Ba<sub>3</sub>Ga<sub>3</sub>Si<sub>2</sub>SbO<sub>14</sub> [P321] by evGW@r2SCAN => calculated min. direct gap 6.808 eV, median of the optical transition energies 14.09 eV
AgIn<sub>4</sub> [R-3m] by r2SCAN+D3(BJ) => average volume per atom 23.5 Å³/atom
Rb<sub>2</sub>Si<sub>2</sub>Se<sub>5</sub> [C2/c], -3.6% equibiaxial strain in (001), other strain components zero by r²SCAN => mean nearest-neighbour (NN) spacing 2.477 angstrom, shortest Si nearest-neighbour distance 2.170 angstrom, largest Si–ligand distance in the first coordination shell 2.317 angstrom
SrZnAsH [R-3m] by MACE-MPA-0 (machine-learned potential) => average volume per atom 20.3 Å³/atom
Mg<sub>4</sub>ZrNbFe<sub>2</sub>Rh<sub>8</sub> [I4/mmm] by PBEsol => total magnetic moment per atom 0.54 μ_B/atom
Cu<sub>3</sub>W<sub>13</sub> [Amm2] by EAM (force field) (remark: without LO-TO splitting) => maximum zone-center phonon frequency (no LO-TO splitting) 243 cm⁻¹
CS14 [R-3m] by HSE06+D3(BJ) => calculated min. direct gap 3.514 eV, hole conductivity effective mass (directional harmonic mean) 2.251 m_e
MgCd<sub>3</sub>Ga<sub>5</sub> [Fmm2], shear strain of +3.6% between the [100] and [001] directions by HSEsol => near-Fermi-level density of states (DOS, window half-width ≈ 0.2 eV) 0.322 states/eV per atom
YCuGe [P-6m2] by PBEsol+SOC => near-Fermi-level density of states (DOS, window half-width ≈ 0.2 eV) 0.540 states/eV per atom
AgGaSTe [Ima2], P = 4.5 GPa by LDA => electron effective mass 0.26 m_e
beta-MgMoO4 [C2/m], +4.5% uniaxial strain along [100] by HSE06 => average volume per atom 13.7 Å³/atom; vs expt.: unstrained MgMoO4 (C2/m): volume 13.23 Å³/atom (293 K, diffraction)
Sc<sub>2</sub>GeO<sub>4</sub> [Fd-3m], P = 16 GPa by PET-OMat-S (machine-learned potential) => average volume per atom 12.2 Å³/atom
Ge<sub>3</sub>S<sub>2</sub>Te<sub>4</sub> [P3m1], +1% (0001) biaxial strain by rev-vdW-DF2 => average volume per atom 25.2 Å³/atom
HfWMn<sub>4</sub> [F-43m] by PBEsol => average volume per atom 12.8 Å³/atom
Ag<sub>2</sub>CdBr<sub>2</sub>I<sub>2</sub> [P1] by PBEsol => transverse acoustic velocity v<sub>T</sub> in polycrystalline form 0.996 km s⁻¹, Θ<sub>D</sub> (elastic) 103.5 K
C<sub>6</sub>H<sub>4</sub>BCl<sub>3</sub>N<sub>2</sub>S [C2/m] by rVV10 => average volume per atom 13.8 Å³/atom
Mn<sub>5</sub>Pt<sub>4</sub>Au [P4/mmm] by r²SCAN (remark: not the ground state) => C33 207.4 GPa, C44 94.26 GPa, largest on-site spin moment 4.203 Bohr magnetons, VRH Poisson's ratio 0.313, v<sub>L</sub> (polycrystal) 4.369 km s⁻¹, transverse acoustic velocity v<sub>T</sub> in polycrystalline form 2.281 km s⁻¹
La3YIn4 [P4/mmm], +3% uniaxial strain along [100] by MACE-MPA-0 (machine-learned potential) => strain energy per atom 1.118 meV atom⁻¹, uniaxial stress (+ tensile, − compressive) 0.344 GPa
V<sub>2</sub>Pt<sub>3</sub>S<sub>4</sub>Se<sub>6</sub> [P3m1], +1.5% (0001) biaxial strain by r2SCAN+D3(BJ) => calculated electronic band gap 0.00 eV
Zr<sub>6</sub>Co<sub>4</sub>AgAu [I4/mmm], uniaxially strained by -0.5% along [001] by HSE06 => near-Fermi-level density of states (DOS, window half-width ≈ 0.4 eV) 0.818 states/eV per atom
ZrPo [P6<sub>3</sub>/mmc] by PET-MAD-S 1.6 (machine-learned potential) => formation energy -0.32 eV per atom
LiTaO<sub>2</sub> [P6<sub>3</sub>/mmc] by MACE-MPA-0 (machine-learned potential) => C44 72.28 GPa, VRH Poisson's ratio 0.262, v<sub>L</sub> (polycrystal) 5.712 km s⁻¹, transverse acoustic velocity v<sub>T</sub> in polycrystalline form 3.244 km s⁻¹, Θ<sub>D</sub> (elastic) 500.7 K
Pb2SBr2 [R-3m] by rev-vdW-DF2 => formation energy -0.94 eV per atom
RbIn<sub>3</sub>I<sub>4</sub> [Cmmm] by HSE06 => average volume per atom 45.6 Å³/atom
Ti4PbSiN2 [P2/m] by r²SCAN => near-Fermi-level density of states (DOS, window half-width ≈ 0.2 eV) 0.544 states/eV per atom
SnPtS<sub>4</sub> [P-4m2] by mBEEF (remark: doubtful: it includes the strain energy of another functional's geometry) => formation energy -0.43 eV per atom
A15 Cr<sub>3</sub>Rh, shear strain of +3% between the [110] and [001] directions by PBEsol => near-Fermi-level density of states (DOS, window half-width ≈ 0.2 eV) 1.590 states/eV per atom, strain energy per atom 2.768 meV atom⁻¹, τ<sub>shear</sub> 2.414 GPa
HfNb<sub>3</sub>Si<sub>2</sub>Ge<sub>2</sub> [Pm], shear strain of +2.4% between the [001] and [010] directions by PBEsol => near-Fermi-level density of states (DOS, window half-width ≈ 0.2 eV) 0.566 states/eV per atom, strain energy per atom 3.828 meV atom⁻¹, τ<sub>shear</sub> 3.193 GPa
BiTe [Fm-3m] by MS1 => near-Fermi-level density of states (DOS, window half-width ≈ 0.4 eV) 0.724 states/eV per atom
GeSi8C [R3m], on the lattice of SnSi8C by SCAN => calculated electronic band gap 0.00 eV
RbKMg<sub>2</sub>BiSb [Amm2] by B1WC (remark: doubtful: it includes the strain energy of another functional's geometry) => ΔE relative to the Imm2 configuration 0.201 meV atom⁻¹
C<sub>6</sub>H<sub>14</sub>N<sub>4</sub>O<sub>4</sub>Se<sub>2</sub> [P-1] by r2SCAN+D3(BJ) => formation energy -0.41 eV per atom